Calculated properties

hybrid DFT (HSE06) gives Ni3ZnLa4O10 (space group P-1) an E_f of -2.49 eV/atom.
rVV10 gives urea (CH4N2O) (space group P-421m) (at 2 GPa) (remark: without LO-TO splitting) a highest optical phonon frequency at Γ of 3468 cm⁻¹. Experimentally, CH4N2O (P-421m) has a highest zone-centre phonon of 3453 cm⁻¹ (film, FTIR transmission).
DFT (r2SCAN) predicts that Sn2Si2SbPAs2 (space group C2) has an avg. NN distance at the Sn site (4 neighbors) of 2.987 Å.
MACE-MPA-0 (machine-learned potential) gives AlAuBaF6 (space group P312) (at 1.5 GPa) a volume of 16.9 Å³/atom.
optPBE-vdW gives AlKSe2 (space group I4/mcm) a calculated smallest direct gap of 2.890 eV.
N12 predicts that Al5CoTaTi3 (space group P4mm) (remark: doubtful: it includes the strain energy of another functional's geometry) has an E_f of -0.43 eV/atom.
DFT (r2SCAN) gives β-dichromium nitride (space group P-31m) a DOS within ~0.2 eV of E_F of 0.982 states/eV per atom, a Hill shear modulus of 151.6 GPa, a Hill Young's modulus E_H of 391.2 GPa, a second-order elastic constant C11 of 511.9 GPa, a second-order elastic constant C12 of 165.9 GPa and a second-order elastic constant C13 of 253.3 GPa. In experiments on it, the Young's modulus is 313.8 GPa (hexagonal).
HSEsol predicts that Zr2Mn2CSi2 (space group I4/mmm) (remark: doubtful: the run may have ended in a false, metastable or unconverged electronic or spin state) has a DOS within ~0.2 eV of E_F of 0.391 states/eV per atom, a spin polarisation near the Fermi level of 4.82 % and a highest spin moment of any atom of 1.556 μB.
DFT (PBEsol) predicts that ordered ScTe0.5S0.5 (space group R3m) (-1% equibiaxial strain in (10-10)) (remark: doubtful: the k-mesh, or the interpolation on it, may be too coarse) has a DOS within ~0.2 eV of E_F of 0.201 states/eV per atom and a mean carrier speed at the Fermi energy of 2.892 10⁵ m/s.
DFT (r2SCAN) gives GaHgIr2 (space group Fm-3m) a volume of 15.6 Å³/atom.
DFT-LDA predicts that Hg5Cu4Mn (space group P4/mmm) (remark: doubtful) has a spin polarisation near the Fermi level of -21.75 %.
DFT (r2SCAN) predicts that SnRhU (space group P-62m) has a volume of 21.3 Å³/atom.